Within LDA, TbB4 (P4/mbm) is found to have an effective isotropic shear modulus μ of 158 GPa, an isotropic Young's modulus of 374 GPa, a Poisson's ratio (polycrystalline average) of 0.185, an elastic tensor component C11 of 481 GPa, an elastic tensor component C12 of 88.8 GPa and an elastic tensor component C13 of 43.1 GPa.
Experiment gives LiCl (Fm-3m) a shear modulus of 19.26 GPa (rock salt, 295 K, Hill average of measured single-crystal constants, ultrasonic pulse), a Young's modulus of 47.97 GPa (NaCl structure, polycrystal, 298 K, Voigt-Reuss-Hill average of single-crystal constants, from single-crystal elastic constants), a Poisson's ratio of 0.248 (rock salt, 295 K, Hill average of single-crystal constants, ultrasonic pulse), a C11 of 49.4 GPa (300 K) and a C12 of 22.81 GPa (B1, single crystal, 298 K, adiabatic). rock-salt LiCl (Fm-3m) was studied in PBE0, where its effective isotropic shear modulus μ equals 22.2 GPa, its isotropic Young's modulus equals 54.7 GPa, its Poisson's ratio (polycrystalline average) equals 0.230, its elastic tensor component C11 equals 56.4 GPa, its elastic tensor component C12 equals 22.5 GPa and its elastic tensor component C13 equals 22.5 GPa.
When KPb2Cl5 (P21/c) is measured, the shear modulus is 14.3 GPa (monoclinic, G66 component) and the Young's modulus is 27 GPa (single crystal, E3, along axis 3, approximate). KPb2Cl5 (P21/c) was studied in r2SCAN+D3 (remark: it relaxed far from the starting structure), where its effective isotropic shear modulus μ equals 13.2 GPa, its isotropic Young's modulus equals 34.1 GPa, its Poisson's ratio (polycrystalline average) equals 0.295, its elastic tensor component C11 equals 48.1 GPa, its elastic tensor component C12 equals 21.5 GPa and its elastic tensor component C13 equals 22.7 GPa.
Within B3LYP, dioptase (CuSiO3·H2O) is found to have an effective isotropic shear modulus μ of 43.9 GPa, an isotropic Young's modulus of 114 GPa, a Poisson's ratio (polycrystalline average) of 0.301, an elastic tensor component C11 of 153 GPa, an elastic tensor component C12 of 69.2 GPa and an elastic tensor component C13 of 61.2 GPa.